At the PET-OMat-S (machine-learned potential) level, the nickel silver nitride Ni3AgN (space group Pm-3m, no. 221) (+1.5% (001) biaxial strain) shows an atomic volume of 11.3 A^3/atom.
According to r²SCAN, K2CaSn2S4 (space group C2/m) has an atomic volume of 30.9 A^3/atom.
According to rVV10, the niobium tungsten molybdenum sulfide NbWMoS6 (space group Cm, no. 8) has an atomic volume of 18.9 A^3/atom.
According to GGA-PBEsol, the barium gold antimonide Ba2AuSb (space group Fm-3m, no. 225) has an atomic volume of 33.4 A^3/atom.
According to r²SCAN+D3(BJ)+SOC, Cd1 Se1 Te1 Zn1 (space group P3m1, no. 156) (-4.5% (0001) biaxial strain) has an atomic volume of 26.5 A^3/atom.
According to PET-OMat-S (machine-learned potential), InAlSb2 (space group P-4m2) has an atomic volume of 33.2 A^3/atom.
According to HSE, B2 O6 Sr1 Y1 (space group R-3, no. 148) has an atomic volume of 13.4 A^3/atom.
At the r²SCAN level, the zinc indium tin antimonide ZnIn2SnSb4 (space group I-42m, no. 121) shows an atomic volume of 33.4 A^3/atom.
At the rVV10 level, the osmium oxide OsO4 (space group I-42m, no. 121) (P = 2 GPa) shows an atomic volume of 14.2 A^3/atom. In the lab, OsO4 (C2) at ambient pressure shows a volume of 16.43 Å³/atom (diffraction).
At the PET-MAD-S 1.6 (machine-learned potential) level, ZrRhPdAu intermetallic (space group Pmmm, no. 47) (+0.8% strain applied along the [010] axis) shows an atomic volume of 16.4 A^3/atom.
According to r²SCAN, S1 Sb2 Zr2 (space group I4/mmm, no. 139) has an atomic volume of 37.8 A^3/atom.
At the SevenNet-l3i5 (machine-learned potential) level, the strontium tantalum niobium oxide Sr2TaNbO7 (space group Cm, no. 8) (-4.5% (001) biaxial strain) shows an atomic volume of 17.8 A^3/atom.
At the MACE-MPA-0 (machine-learned potential) level, HfNbRuZn (space group I4/mmm) (remark: doubtful: it relaxed to a cell whose proportions differ from the given one's by over 8%) shows an atomic volume of 16.7 A^3/atom.
According to r²SCAN+SOC, As3 B1 Ga3 N1 (space group Cm, no. 8) has an atomic volume of 17.6 A^3/atom.
According to r²SCAN, BaSrMg2 (space group P4/mmm) has an atomic volume of 39.3 A^3/atom.
According to HSE, Te (space group P3121, no. 152) (P = 2 GPa) has an atomic volume of 32.4 A^3/atom. When Te (P3121) at ambient pressure is measured, the volume is 34.00 Å³/atom (diffraction).
At the DFT-LDA level, the lithium niobium oxide LiNbO2 (space group R3m, no. 160) shows an atomic volume of 9.2 A^3/atom. As measured, LiNbO2 (P63/mmc) has a volume of 9.66 Å³/atom (diffraction).
According to r²SCAN, the gold cobalt oxide AuCoO2 (space group P63/mmc, no. 194) has an atomic volume of 10.9 A^3/atom.
At the HISS level, the zirconium germanide Zr2Ge (space group I4/mcm, no. 140) shows an atomic volume of 19.8 A^3/atom.
According to r²SCAN, the vanadium tantalum silicide VTaSi (space group P4/nmm, no. 129) has an atomic volume of 15.5 A^3/atom.
At the HSE level, MgTiIrGa intermetallic (space group F-43m, no. 216) (+2% strain applied along the [111] axis) shows an atomic volume of 15.0 A^3/atom.
According to WC, Ca3AgAl3Sn2 intermetallic (space group P-62m, no. 189) has an atomic volume of 22.9 A^3/atom.
At the optB88-vdW level, the silver tantalum oxide Ag7TaO6 (space group R3, no. 146) shows an atomic volume of 16.0 A^3/atom.
At the CHGNet 0.3.0 (machine-learned potential) level, Ni4Au intermetallic (space group R-3m, no. 166) (P = 4 GPa) shows an atomic volume of 12.3 A^3/atom.